First-principles data

## Mg6CdZnO8 (P4/mmm)
DFT-r2SCAN results
calculated minimum direct band gap: 4.101 eV

## K3CsH4 (#139), at 1.5 GPa
DD-r2SCANH results
calculated minimum direct band gap: 5.120 eV

## Ni3CaB (#99), lattice parameters set to CaPt3B values
DFT-r2SCAN results
remark: doubtful: a control may not isolate what it is meant to, or may not be quite as described
Ni-site bond distance averaged over the first neighbor shell: 2.043 Å

## Sn3In3SrBa2H3 (#146)
SCAN results
remark: doubtful: it includes the strain energy of another functional's geometry
energy relative to the composition-weighted average of BaInSnH and SrInSnH in their P3m1 forms: 0.290 meV atom⁻¹

## Mg4AuCu (I422)
DFT-r2SCAN results
ρ(300 K): 5.9 uOhm cm

## CsRb3Se2 (P-4m2)
vdW-DF results
heat of formation: -1.33 eV per atom

## MoAlSiN (#186)
DFT-r2SCAN results
mean atomic volume: 12.0 Å3/atom

## ZnPtLa (#187)
DFT-PBEsol results
lowest zone-center optical phonon frequency (negative if imaginary): 73.37 1/cm
phonon-induced electrical resistivity parallel to the basal plane at 300 K: 29.30 uOhm cm
e-ph resistivity at 300 K (I ∥ c): 41.50 uOhm cm
electron-phonon mass enhancement parameter λ: 0.608
mean free path l_e of conduction electrons at 300 K: 4.494 nm

## PdCuSr2Cl8 (#69)
LDA+U results
remark: not the ground state
maximum atom-resolved spin moment: 0.536 μB

## GaAu3Ba2 (#25)
DFT-HSE06 results
Debye temperature from elastic constants: 150.9 K

## Zn3Pb2S2Se3 (#160)
DFT-r2SCAN results
mean atomic volume: 26.9 Å3/atom

## SiSSe (#24)
DFT-r2SCAN results
Debye temperature from elastic constants: 283.4 K

## Cs2TlPO4 (Imm2)
DFT-PBEsol results
electron effective mass: 0.88 m_0

## Ga3Al3Ni2Ru4 (#139)
DFT-HSE06 results
mean atomic volume: 12.9 Å3/atom

## Mn3Mg3Se4Te2 (#156)
PBEsol+DMFT results
remark: not the ground state
largest long-lived d-shell local moment in the paramagnetic state: 4.830 μB
largest instantaneous d-shell magnetic moment: 4.848 μB

## BN (F-43m)
rVV10 results
heat of formation: -1.23 eV per atom
measured: formation enthalpy = -266.9 kJ/mol (powder, 298.15 K, fluorine bomb calorimetry)

## Al3B3As4Sb2 (#156), under biaxial strain of +0.75% in the (0001) plane
SevenNet-l3i5+D3(BJ) (machine-learned potential) results
mean atomic volume: 19.3 Å3/atom

## Be3HgTe4 (P-43m)
DFT-r2SCAN results
optical anisotropy Δn (n_e − n_o): 0.000

## HfTiSe2Te2 (P2/m), -1% uniaxial strain along [010]
rVV10 results
mean atomic volume: 27.0 Å3/atom

## Al2PdLi (#225)
DFT-PBEsol results
calculated energy band gap: 0.00 eV

## GaYN2 (#115), ε_[100] = +1%, uniaxial
DFT-r2SCAN results
c-axis lattice parameter: 4.818 Å
theoretical density: 5.272 g/cm3
mean nearest-neighbour distance: 2.075 Å
shortest Ga–neighbor distance in the first coordination shell: 2.021 Å
longest Ga bond length in the first coordination shell: 2.031 Å
average strain perpendicular to the loading direction: -0.339 %

## Zn4OS3 (#215)
DFT-HSE06 results
calculated energy band gap: 2.30 eV

## AlHg2AgSe4 (#121)
DFT-r2SCAN results
lowest zone-center optical phonon frequency (negative if imaginary): 19.20 1/cm

## MgZn4S3Te2 (Imm2), -2% uniaxial strain along [100]
DFT-HSE06 results
calculated energy band gap: 1.79 eV

## ThAg2Br6 (#162)
HSE06+D3(BJ) results
compression modulus: 19 GPa

## BaSrCa2P2O (I4mm)
DFT-HSE06 results
calculated energy band gap: 1.49 eV

## Co2MnLu2 (#71)
DFT (LDA) results
magnetization M: 0.43 μ_B/atom

## LuCo2Ge2 (I4/mmm), -1.5% uniaxial strain along [001]
DFT-HSE06 results
lowest zone-center optical phonon frequency (negative if imaginary): 112.4 1/cm

## Sc5InYN7 (R3m)
PET-OMat-S+D3(BJ) (machine-learned potential) results
Hill-averaged shear modulus G_H: 133.0 GPa
VRH Young's modulus: 324.4 GPa
elastic stiffness coefficient c11: 382.1 GPa
elastic stiffness coefficient c12: 103.0 GPa
elastic stiffness coefficient c13: 96.51 GPa
elastic stiffness coefficient c33: 376.9 GPa

## CsRbV2N4 (F-43m), +1% uniaxial strain along [110]
DFT-PBEsol results
strain energy: 0.626 meV atom⁻¹
applied uniaxial stress (σ > 0 for tension): 1.146 GPa

## SnAlZn2Ba (#107)
DFT (LDA) results
mean atomic volume: 22.3 Å3/atom

## VTi2ZrN4 (#160)
DFT-HSE06 results
remark: doubtful: it includes the strain energy of another functional's geometry
heat of formation: -1.58 eV per atom